Simulation summary

rVV10 run on orthorhombic Ni2Si finished: bulk modulus = 188 GPa; vs expt.: bulk modulus = 147 GPa (orthorhombic Pbnm, x-ray diffraction)
PET-OMATPES (a learned potential that was trained on r2SCAN), at its own relaxed structure and not DFT's run on beta-FeB finished: V/N = 8.1 Å^3/atom; vs expt.: volume = 8.23 Å³/atom (300 K, diffraction)
revPBE+D3 run on Na2Zn3(SeO3)4 (C2/c) finished: V/N = 14.2 Å^3/atom; vs expt.: volume = 14.16 Å³/atom (293 K, diffraction)
PBE0 run on perovskite YFeO3 finished: V/N = 11.2 Å^3/atom; vs expt.: volume = 11.19 Å³/atom (diffraction)
rVV10 run on EuIr2Si2 (I4/mmm, no. 139) finished: net spin moment = 1.35 μ_B/atom
QSGW run on Ba2BiInS5 (Cmc21, no. 36), on the r2SCAN+rVV10 structure finished: calculated minimum vertical gap between the valence and conduction bands = 3.47 eV
BLYP run on nichromite (NiCr2O4) finished: Ni spin moment = 1.29 μB, Cr spin moment = 2.32 μB; vs expt.: NiCr2O4 (Fddd): ordered moment = 1.83 μB (for Ni, 2 K, neutron powder diffraction), ordered moment = 1.49 μB (for Cr, 2 K, neutron powder diffraction)
PBE+U run on Ba2V4Te3O18 (C2/c, no. 15) finished: formation energy per atom = -2.27 eV/atom
r2SCAN+rVV10 run on Cu2Sb (P4/nmm, no. 129) finished: formation energy per atom = 0.02 eV/atom; vs expt.: formation enthalpy = -12.6 kJ/mol (298 K)
vdW-DF-cx run on spinel Na2MoO4 finished: cell length a = 9.146 angstrom; vs expt.: a = 9.108 Å (298 K)
HSE06 hybrid DFT run on KBaB5O9 (P21/c), on the r2SCAN structure finished: calculated E_g = 6.80 eV
r2SCAN0 run on Sr2InNbO6 (P21/c) finished: total (electronic + ionic) dielectric constant = 23.6; vs expt.: Sr2InNbO6 (phase not stated): static permittivity = 26 (ceramic, microwave frequency)
optB86b-vdW run on SrMg3SiN4 (I41/a) finished: cell length a = 11.555 angstrom, unit-cell edge length c = 13.564 angstrom; vs expt.: a = 11.495, c = 13.512 Å (293 K, diffraction)
r2SCAN+rVV10 run on Rb4Ge(P2Se6)2 (Pca21) finished: formation energy per atom = -0.66 eV/atom
r2SCAN0 run on Na2Ti3O7 (P21/m, no. 11) (remark: the highest polar mode's) finished: TO phonon frequency at Γ = 957 cm-1
HSEsol run on MAX-phase V2GeC finished: bulk modulus = 229 GPa; vs expt.: bulk modulus = 165 GPa (MAX phase)
GGA-PBE run on Cs2CO3 (P21/c, no. 14) finished: V/N = 22.7 Å^3/atom; vs expt.: volume = 21.21 Å³/atom (diffraction)
BLYP run on Ir3Ge7-type Mo3Sb7 finished: Mo spin moment = 0.00 μB
PET-OMATPES (a learned potential that was trained on r2SCAN), at its own relaxed structure and not DFT's run on galena (PbS) (Fm-3m) finished: V/N = 26.7 Å^3/atom; vs expt.: volume = 25.91 Å³/atom (150 K, diffraction)
GGA-PBE run on Rb2AgVS4 (Fddd, no. 70) finished: V/N = 29.8 Å^3/atom; vs expt.: volume = 28.16 Å³/atom (diffraction)
rVV10 run on spinel ZnCr2S4 (Fd-3m, no. 227) (remark: without LO-TO splitting) finished: top zone-centre optical mode = 373 cm-1
HSE06 hybrid DFT run on monoclinic ZnAs2, on the r2SCAN structure finished: calculated E_g = 0.92 eV; vs expt.: band gap = 1.05 eV (monoclinic, exciton optical spectroscopy)
r2SCAN meta-GGA run on L21 Ni2TiGa finished: V/N = 12.5 Å^3/atom; vs expt.: volume = 12.71 Å³/atom (diffraction)
HSE06 hybrid DFT run on GdNi (Cmcm, no. 63) finished: net spin moment = 3.71 μ_B/atom; vs expt.: saturation moment per atom = 3.7 μB (bulk magnetization)
HSE06 hybrid DFT run on BaHgS2 (Pmc21, no. 26) finished: calculated minimum vertical gap between the valence and conduction bands = 2.07 eV
HSE06+D3 run on orthorhombic PdSe2 (Pbca) finished: cell length a = 5.700 angstrom, b = 5.817 angstrom, unit-cell edge length c = 7.551 angstrom; vs expt.: a = 5.77, b = 5.91, c = 7.73 Å (orthorhombic puckered pentagonal layered, single crystal, 300 K, Pbca setting, single-crystal X-ray diffraction, on the paper's own axes)
HSE06 hybrid DFT run on pyrite-type RhSe2 (Pa-3, no. 205) finished: V/N = 18.2 Å^3/atom; vs expt.: volume = 17.84 Å³/atom (diffraction)
AM05 run on Lu5Sn3 (P63/mcm, no. 193) finished: formation energy per atom = -0.70 eV/atom
RPBE run on Ni3TeO6 (R3, no. 146) finished: Ni spin moment = 1.52 μB; vs expt.: ordered moment = 2.03 μB (for Ni, neutron powder diffraction)
GGA-PBE run on Mo2BC (Cmcm) finished: C33 = 561 GPa, C44 = 173 GPa, C66 = 178 GPa
HSE06 hybrid DFT run on wurtz-kesterite Li2ZnSnSe4 finished: calculated minimum vertical gap between the valence and conduction bands = 2.61 eV; vs expt.: band gap = 2.0 eV (monoclinic)
DFT-LDA run on L12 Cu3Au finished: isotropic modulus of rigidity = 61.0 GPa, isotropic Young's modulus = 165 GPa, isotropic Poisson ratio ν = 0.356, C11 = 239 GPa, C12 = 168 GPa, C13 = 168 GPa; vs expt.: C11 = 187 GPa (L1_2, single crystal, 298 K), C12 = 138.3 GPa (single crystal); Cu3Au (fcc, Fm-3m): Young's modulus = 114.74 GPa (polycrystal)